DFT results

We ran GGA-PBE on the (11-20) surface of ZrTi2NbN4 [R3m] (4.6 Å film) and found that its E_vac − EF is 3.29 eV. We ran GGA-PBEsol on the (100) surface of MgZnO2 [Cmmm] (3.9 Å film) and found that its E_vac − EF is 5.55 eV. When a freestanding sheet of 4Hc-tantalum diselenide (1L) is calculated with PBE+D3(BJ), the E_vac − EF is 5.35 eV. As measured, TaSe2 (P63/mmc) has a work function of 5.5 eV (film, 4 layers, in-situ ultraviolet photoemission). When hafnium carbide(11-20) surface [P63mc] (9.5 Å thin film) is calculated with DFT-LDA, the E_vac − EF is 3.15 eV. Experiment gives HfC (Fm-3m) a work function of 3.3 eV (approximate value).